DFT results

1. BaTi4O6 (barium titanium oxide) (P4/mmm, tetragonal), V_{O}^{×} (4-fold site), 33-atom supercell: HSEsol density of states within about 0.4 eV of the Fermi level 0.341 states/eV per atom
2. NaMg2AlS4 (sodium magnesium aluminum sulfide) (I-42m, tetragonal): vdW-DF2 (remark: doubtful) hole mass (harmonic mean over directions) 2.190 m_e
3. intermetallic Sc3Au2Cu(110) surface (P4/mmm, tetragonal), d_slab = 7.0 Å: PBEsol density of states within about 0.2 eV of the Fermi level 0.936 states/eV per atom
4. Cd6SSe5(10-10) surface (P31m, trigonal), d_slab = 12.8 Å: HSE06 ionization potential 6.39 eV
5. Ca2Rh2Sb (calcium rhodium antimonide) (C2/c, monoclinic), (100) surface plane, d_slab = 19.2 Å: r2SCAN work function 3.33 eV
6. La5Ga4Al (P4/mmm): vdW-DF2 (remark: doubtful: it includes the strain energy of another functional's geometry) formation energy -0.48 eV per atom
7. intermetallic NbCo7 (Fm-3m, cubic), V_{Co}^{×} (next to 12 Co), in the niobium-rich limit, using a cell of 32 atoms: PBEsol formation energy 2.52 eV
8. ZnTe (zinc telluride) (Pmmn, orthorhombic), (010) surface plane, d_slab = 13.2 Å: HSEsol calculated band gap 2.27 eV [lab value: bulk ZnTe (F-43m): band gap = 2.26 eV]
9. Ti6Ga2N (titanium gallium nitride) (P4/mmm, tetragonal), Hg_{Ga}, 1 in every 8 substituted: PBEsol density of states within about 0.4 eV of the Fermi level 1.023 states/eV per atom
10. intermetallic In3Sn (P4/mmm, tetragonal), Ga_{Sn}, 1 in every 8 substituted: PET-OMat-S (machine-learned potential) (remark: doubtful: it relaxed to a cell whose proportions differ from the given one's by over 8%) substitution energy 0.11 eV
11. V4AuSiC2(11-20) surface (P-6m2, hexagonal), d_slab = 7.3 Å: PBEsol density of states within about 0.2 eV of the Fermi level 0.893 states/eV per atom
12. HfIrGe (hafnium iridium germanide) (Pnma, orthorhombic): r2SCAN lattice constant a 6.513 Å, lattice constant b 4.022 Å, lattice constant c 7.528 Å [lab value: a = 6.49, b = 4.014, c = 7.52 Å (polycrystal, 295 K, powder XRD, on the paper's own axes)]
13. IrSbTe (Pca2_1, orthorhombic): MACE-MPA-0 (machine-learned potential) bulk modulus 122 GPa
14. Co2AlSi2 (cobalt aluminum silicide) (P-3m1, trigonal), As_{Al}, 1 in every 6 substituted: SOGGA substitution energy 1.04 eV
15. intermetallic Au5Ag4Al (P4/mmm, tetragonal): PET-MAD-S 1.6 (machine-learned potential) formation energy -0.12 eV per atom
16. NiSe2 (nickel selenide) (P-3m1, trigonal), 2D sheet, 1 ML: HSE06+D3(BJ) calculated band gap 0.48 eV